Calculated properties

Measurements on AuCuSn2 (P-3m1) find a = 4.26, c = 5.269 Å (single crystal, X-ray diffraction). PBEsol gives AuCuSn₂ (No. 164) a lattice parameter a of 4.226 Å, a c-axis length of 5.251 Å, a density of 10.18 g cm⁻³, a mean nearest-neighbour distance of 2.671 Å and a shortest nearest-neighbor distance of 2.625 Å.

r2SCAN gives the point defect Bi_S (next to 1 Nb and 2 W) in a sheet of NbW₂S₆ (1 of 30 replaced) a lattice parameter a of 3.245 Å, a unit-cell edge length b of 16.83 Å, a vertical height h between the lowest and highest atoms of 3.845 Å, an average distance from the impurity site to the 3 nearest atoms of 2.960 Å and a ΔA_atom/A_atom of -0.677 %.

As measured, YNbO4 (C2/c) has a density of 5.52 g/cm³. PBE gives YNbO₄ (No. 13) a lattice parameter a of 5.133 Å, a unit-cell edge length b of 5.487 Å, a c-axis length of 5.339 Å, a density of 5.458 g cm⁻³, a mean nearest-neighbour distance of 1.978 Å and a β angle of the conventional unit cell of 95.89 deg.

In the lab, Ag3Sn (Pmmn) shows a = 4.78, b = 5.968, c = 5.184 Å (diffraction, on the paper's own axes) and a density of 9.93 g/cm³ (Cu3Ti type (oP8)). PBEsol gives ε-Ag₃Sn a lattice parameter a of 4.787 Å, a unit-cell edge length b of 5.921 Å, a c-axis length of 5.125 Å, a density of 10.11 g cm⁻³, a mean nearest-neighbour distance of 2.918 Å and a shortest nearest-neighbor distance of 2.910 Å.

PBE gives a (112̄0)-cut slab of SrGe₂ (thickness: approx. 8 Å) a lattice parameter a of 5.166 Å, a unit-cell edge length b of 7.238 Å, a mean nearest-neighbour distance of 2.798 Å and a vertical height h between the lowest and highest atoms of 6.696 Å.

r2SCAN predicts that TaW₇N₈ (No. 6) has a lattice parameter a of 5.735 Å, a unit-cell edge length b of 2.864 Å and a c-axis length of 9.996 Å.

PBEsol gives CuPt-ordered In₀.₅Ga₀.₅As a lattice parameter a of 4.155 Å and a c-axis length of 20.46 Å.

PBEsol predicts that W3Mo (Cmmm) has a lattice parameter a of 3.149 Å, a unit-cell edge length b of 4.462 Å and a c-axis length of 17.80 Å.

PBE predicts that the point defect Se_P in hexagonal MoP (12.5% Se doping, -0.8% biaxial strain in the (0001) plane) has a lattice parameter a of 3.215 Å, a c-axis length of 3.237 Å, an average distance from the impurity site to the 6 nearest atoms of 2.516 Å and a relative change in volume per atom of 0.899 %.

r2SCAN gives the point defect Pb_Bi in anti-ThCr2Si2-type La₂BiO₂ (1 of 5 replaced) a lattice parameter a of 4.064 Å, a c-axis length of 14.37 Å, an average distance from the impurity site to the 20 nearest atoms of 3.937 Å and a relative change in volume per atom of 0.673 %.

PBEsol gives the point defect Sn_In (4-fold site) in InAlO₃ (No. 8) (16.7% Sn substitution) a lattice parameter a of 12.08 Å, a unit-cell edge length b of 3.141 Å, a c-axis length of 5.951 Å, an average distance from the impurity site to the 4 nearest atoms of 2.042 Å and a relative change in volume per atom of 0.610 %.

PBE+D3(BJ) gives the point defect Zn_Ga in ordered In₀.₇₅Ga₀.₂₅Se (No. 156) (1 of 4 replaced) a lattice parameter a of 3.968 Å, a c-axis length of 16.38 Å, an average distance from the impurity site to the 4 nearest atoms of 2.525 Å and a relative change in volume per atom of -0.919 %.

As measured, KHgSb (P63/mmc) has a = 4.78, c = 10.22 Å (powder diffraction). PBEsol gives KHgSb (No. 194) a lattice parameter a of 4.802 Å.

PBEsol gives the point defect O_N (next to 6 Ti) in ordered Hf₀.₄Ti₀.₆N (No. 139) (20% O substitution) a lattice parameter a of 3.076 Å, a c-axis length of 21.71 Å, an average distance from the impurity site to the 6 nearest atoms of 2.155 Å and a relative change in volume per atom of 0.195 %.

PBE gives a 2D sheet of InI a lattice parameter a of 6.985 Å, a unit-cell edge length b of 6.994 Å, a mean nearest-neighbour distance of 3.237 Å, a vertical height h between the lowest and highest atoms of 3.450 Å and an In–neighbour distance averaged over the 5 closest atoms of 3.448 Å.

PBEsol predicts that the point defect W_Hf (site 2 of 3) in Hf₅Zr (No. 187) (1 of 20 replaced) has a lattice parameter a of 3.141 Å, a c-axis length of 15.05 Å, an average distance from the impurity site to the 12 nearest atoms of 3.082 Å and a relative change in volume per atom of -1.446 %.

PBE gives CdTe (No. 156) a lattice parameter a of 4.676 Å and a c-axis length of 7.665 Å.

PBE predicts that a 2D sheet of PdTaNbS₆ has a lattice parameter a of 3.282 Å, a unit-cell edge length b of 18.28 Å and a vertical height h between the lowest and highest atoms of 3.653 Å.

PBEsol gives the point defect Ta_Hf in HfO₂ (No. 137) (1-in-8 doping, with +0.5% equibiaxial strain parallel to (001)) a lattice parameter a of 3.570 Å, a c-axis length of 5.087 Å, an average distance from the impurity site to the 4 nearest atoms of 2.006 Å and a relative change in volume per atom of -0.649 %.

PBE predicts that the point defect Mg_Zn in rock-salt ZnO (1 of 16 replaced) has a lattice parameter a of 4.333 Å, an average distance from the impurity site to the 6 nearest atoms of 2.141 Å and a relative change in volume per atom of -0.365 %.

r2SCAN+D3(BJ) predicts that the point defect As_Se (site 3 of 3) in ordered TaS₀.₅Se₁.₅ (No. 156) (1 of 12 replaced) has a lattice parameter a of 3.419 Å, an average distance from the impurity site to the 3 nearest atoms of 2.581 Å and a relative change in volume per atom of -0.771 %.

PBEsol gives CuPt-ordered InP₀.₅As₀.₅ a lattice parameter a of 4.222 Å and a c-axis length of 20.70 Å.

r2SCAN predicts that dhcp Pd has a lattice parameter a of 2.758 Å and a c-axis length of 9.112 Å.

PBE predicts that BeZnO2 (P3m1) has a lattice parameter a of 2.975 Å and a c-axis length of 14.99 Å.

PBE gives SrPbNb₂O₆ (No. 123) a lattice parameter a of 4.063 Å and a c-axis length of 8.180 Å.

PBEsol predicts that Ga substituting for Al in PbAl2S4 (Cccm) (1 in 8) has a lattice parameter a of 5.924 Å, a unit-cell edge length b of 10.29 Å, a c-axis length of 10.35 Å, an average distance from the impurity site to the 4 nearest atoms of 2.290 Å and a relative change in volume per atom of 0.049 %.

PBEsol gives a sheet of NbSe2 a lattice parameter a of 3.423 Å and a vertical height h between the lowest and highest atoms of 3.340 Å.

PBEsol predicts that Al substituting for Ge (site 1 of 2) in Ge5SiN8 (I-4) (1 in 10) has a lattice parameter a of 6.780 Å, a c-axis length of 6.710 Å, an average distance from the impurity site to the 4 nearest atoms of 1.865 Å and a relative change in volume per atom of 0.287 %.

PBE gives Cu3Al (P4/mmm) a lattice parameter a of 3.708 Å and a c-axis length of 3.676 Å.

PBEsol predicts that the point defect Cl_Se in ordered CaTe₀.₇₅Se₀.₂₅ (No. 221) (1 of 4 replaced) has a lattice parameter a of 6.200 Å, an average distance from the impurity site to the 6 nearest atoms of 3.252 Å and a relative change in volume per atom of -0.276 %.

When CuI (P63mc) is measured, a = 4.31 Å (hP4). PBEsol gives wurtzite CuI a lattice parameter a of 4.192 Å and a c-axis length of 6.905 Å.

r2SCAN predicts that the point defect Au_Pd (4-fold site) in Pd₂Si (No. 62) (1 of 16 replaced) has a lattice parameter a of 6.438 Å, a unit-cell edge length b of 3.641 Å, a c-axis length of 7.351 Å, an average distance from the impurity site to the 4 nearest atoms of 2.500 Å and a relative change in volume per atom of 1.075 %.